Calculated properties

In experiments on ZrN (fcc metal lattice, Fm-3m), the formation enthalpy is -365.3 kJ/mol (298 K). Within DFT-LDA, ZrN (zirconium nitride) in No. 194 (remark: doubtful: it includes the strain energy of another functional's geometry) is found to have an E_form of -2.20 eV atom⁻¹.

The (001) surface of GeSi₃ in No. 12 (13.4 Å thick hydrogen-passivated film) was studied in HSE06@PBE, where its calculated direct band gap equals 1.823 eV.

zinc-blende SiGe in No. 216 was studied in WC, where its mean atomic volume equals 21.8 Å³/atom.

Within rev-vdW-DF2, silicon at the gallium position in A15 Nb₃Ga (site fraction 1/8) is found to have a density of states within about 0.4 eV of the Fermi energy of 1.228 states/eV per atom.

Within DFT-LDA, gallium at the silicon position (next to 3 Co and 6 Ti) in TiCoSi in No. 157 (site fraction 1/9) is found to have a density of states within about 0.4 eV of the Fermi energy of 0.748 states/eV per atom.

A (111) film of CuNi3 (about 8 Å thick, with Pt for the outermost Cu) was studied in r2SCAN meta-GGA, where its density of states within about 0.2 eV of the Fermi energy equals 0.948 states/eV per atom, its spin polarization near EF equals -79.47 % and its largest atomic spin magnetic moment equals 0.800 μB.

The (110) surface of HfMoN2O2 in C2/m (3.7 Å film) was studied in DFT (PBEsol) (remark: doubtful: the cells may differ in a second way, such as a distortion that only some of them made, so their differences needn't come from the stated change), where its surface energy γ equals 0.66 J m⁻².

Within r2SCAN meta-GGA, monoclinic silver carbonate is found to have a calculated direct band gap of 1.546 eV.

Within DFT (PBE), the (010) surface of NbW₂ in No. 69 (film 6.8 angstroms in thickness) is found to have an average nearest-neighbor distance ⟨dNN⟩ of 2.747 angstrom, a slab thickness d between the centres of the outermost atoms of 4.668 angstrom and a min. internuclear distance of 2.711 angstrom.

Within DFT (PBEsol), the (112̄0) surface of InGa₂AlSb₄ in No. 156 (film 6.6 angstroms in thickness) is found to have a surface energy γ of 0.48 J m⁻².

Within DFT-LDA, Sn₂SeS in No. 123 is found to have a mean atomic volume of 24.3 Å³/atom.

Indium at the lead position in tetragonal lead titanate (x_In = 25%) was studied in DFT (PBEsol), where its total magnetization of the cell equals 0.968 μB and its largest atomic spin magnetic moment equals 0.256 μB.

Within DFT (PBEsol), the (110) surface of zinc-blende GaN in F-43m (9.5 Å film) is found to have a surface energy γ of 1.95 J m⁻².

In6Ga4P6SbAs3 in Pm was studied in DFT (PBEsol) (remark: doubtful: it includes the strain energy of another functional's geometry), where its mixing enthalpy with respect to Cm In₃Ga₂P₃As₂ and Cm In₃Ga₂P₃Sb₂ equals -2.292 meV/atom.

Within DFT (PBE), the (001) surface of Pt₂Ni₃ in No. 12 (film 12.6 angstroms in thickness) is found to have a surface energy γ of 2.08 J m⁻².

Mg₃CdO₄ in No. 221 was studied in DFT (PBEsol), where its compression modulus equals 155 GPa.

Within DFT-LDA, a neutral Sn vacancy in VSnO4 in Cmmm (24-atom cell) is found to have a total magnetization of the cell of 0.000 μB and a largest atomic spin magnetic moment of 0.001 μB.

A neutral vacancy on the nitrogen sublattice (next to 1 Nb and 5 Ti) in Ti₄NbN₅ in No. 12 (30-atom host supercell) was studied in r2SCAN meta-GGA, where its mean outward NN displacement Δr around the defect equals 0.063 angstrom and its displacement d_max of the most displaced host atom equals 0.085 angstrom.

The (010) surface of NbW in No. 65 (film 11.4 angstroms in thickness) was studied in DFT (PBEsol), where its density of states within about 0.2 eV of the Fermi energy equals 0.878 states/eV per atom.

The (100) surface of LaCuOTe in P4/nmm (8.4 Å film) was studied in DFT (PBE), where its electron affinity χ equals 1.97 eV.

Within DFT (PBEsol), the (010) surface of Ag₄SeTe in No. 7 (film 4.3 angstroms in thickness) is found to have a surface energy γ of 0.39 J m⁻².

HgZn₃S₂Se₂ in No. 1 was studied in DFT (PBE), where its mean atomic volume equals 23.4 Å³/atom.

Within r²SCAN+D4, the (001) surface of β-Li2SO4 in P21/c (8.0 Å film) is found to have an IP of 7.36 eV.

Gallium at the silicon position in CrSiTe₃ (chromium silicon telluride) in No. 148 (site fraction 1/6) was studied in r2SCAN meta-GGA (remark: doubtful: the moment doesn't fit the electron count, so bands are partly filled on this k-mesh), where its total magnetization of the cell equals 17.88 μB and its largest atomic spin magnetic moment equals 3.293 μB.

Within DFT (PBEsol), ZrMoN₂ in No. 187 is found to have a c33 of 610.4 GPa and a c44 of 174.4 GPa.

The (112̄0) surface of RuNiSi₄ in No. 166 (film 3.9 angstroms in thickness) was studied in DFT (PBEsol) (remark: doubtful), where its density of states within about 0.2 eV of the Fermi energy equals 0.319 states/eV per atom.

The (100) surface of In3PSb2 in I-4m2 (9.1 Å film) was studied in PET-OMAD-S (machine-learned potential), where its surface energy γ equals 0.45 J m⁻².

Measurements on Ta (bcc, Im-3m) find a mean surface energy of 2.8 J/m². Within DFT (PBEsol), the (001) surface of body-centered cubic tantalum (film 13.1 angstroms in thickness) is found to have a surface energy γ of 2.76 J m⁻².

Within DFT (PBEsol), the (001) surface of NbW₂Si₆ in No. 12 (film 9.0 angstroms in thickness) (remark: doubtful: it includes the strain energy of another functional's geometry) is found to have a surface energy γ of 2.84 J m⁻².

Mg₂Y₄Ge₃Sb in No. 38 was studied in DFT (PBEsol), where its crystallographic density Dx equals 5.474 g/cm3, its average nearest-neighbor distance ⟨dNN⟩ equals 2.779 angstrom, its a-axis lattice constant equals 4.238 angstrom, its unit-cell edge length b equals 10.28 angstrom, its lattice parameter c equals 10.36 angstrom and its avg. NN distance (Ge) equals 2.596 angstrom.

In the lab, HgTe (F-43m) shows a shear modulus of 14.7 GPa, a Young's modulus of 39.4 GPa (290 K, Hill average from single-crystal stiffnesses), a C11 of 54.8 GPa (zincblende, 290 K), a C12 of 36.6 GPa (zinc blende, 300 K), a C44 of 21.2 GPa (300 K) and a Poisson's ratio of 0.344 (isotropic average of measured elastic constants). HgTe (mercury telluride) in No. 216 was studied in r²SCAN+D3(BJ)-ATM (remark: doubtful), where its VRH shear modulus G equals 12.37 GPa, its Young's modulus E in the Hill approximation equals 33.81 GPa, its c11 equals 51.01 GPa, its c12 equals 37.76 GPa, its c44 equals 18.78 GPa and its isotropic Poisson ratio (VRH) equals 0.366.

Within PET-OMat-S (machine-learned potential), Si₂GeN₄ in No. 11 is found to have a mean atomic volume of 11.3 Å³/atom.